Simulation summary

CaCu5-type Ni5Y by rSCAN → magnetic moment 0.29 μB/atom
WMoTe4 (space group Cm), sheet, 1 layer by r2SCAN+D3(BJ) → cleaving energy 0.43 J m⁻²
ordered AlP0.2As0.8 (space group No. 8), (010) face, 8.0-Å-thick slab by DFT-PBE → conduction band minimum below the vacuum level 4.29 eV
GePdPtSi (space group No. 31), (100) face, 5.4-Å-thick slab by DFT-PBEsol → surface formation energy 1.52 J m⁻²
lithium metagallate (space group No. 141) by hybrid DFT (HSE06) → calculated lowest direct band-gap energy E_dir 5.525 eV [observed: LiGaO2 (Pna21): optical gap = 5.6 eV (at an unstated temperature, on a sample made by ion exchange)]
BiRbTl2 (space group No. 139), neutral Rb monovacancy, 32-atom simulation cell, -0.8% equibiaxial strain parallel to (001) by DFT-PBEsol → DOS within ~0.4 eV of EF 0.265 states/eV per atom
gallium monophosphide (space group No. 156), substitutional Te impurity at the P site, 1 of 18 replaced by DFT-PBE → lattice parameter a 3.934 Å, lattice parameter c 6.398 Å, average distance from the dopant site to its 4 nearest neighbors 2.691 Å, change in cell volume per atom 2.775 %
TiS3 (space group P21/m), sheet, 2 layers by HSEsol → ionization potential (IP) 5.88 eV
Ga4AlAs5 (space group I-4), (100) surface, 13.5 Å film by DFT-PBEsol → ionization potential (IP) 4.55 eV
BiSbSnTe4, neutral Bi-on-Sb antisite defect in a sheet, relative to the pure elements, supercell of 28 atoms by DFT-PBEsol → E_form -0.25 eV
γ-SnF2 (space group P41212), (001) surface, 6.2 Å film by DFT-PBE → conduction band minimum below the vacuum level 2.95 eV
Al4MgO8Zn (space group No. 216) by DFT (LDA) → volume 9.2 Å^3/atom
yttrium nickel borocarbide (space group No. 139), (100) face, 5.3-Å-thick slab by PET-OMat-S (machine-learned potential) → surface formation energy 2.05 J m⁻²
Al2Ba3Si2, thin film exposing the (010) face, around 10 Å in thickness by optB86b-vdW → DOS within ~0.2 eV of EF 0.738 states/eV per atom
molybdomenite (lead(II) selenite), substitutional Au impurity at the Pb site, 1 of 6 replaced by vdW-DF → net spin magnetisation per cell 1 μ_B, largest atomic spin magnetic moment 0.452 μ_B
HfN7NbTaZr4 (space group No. 8) by PET-MAD-S 1.6 (machine-learned potential) → volume 11.7 Å^3/atom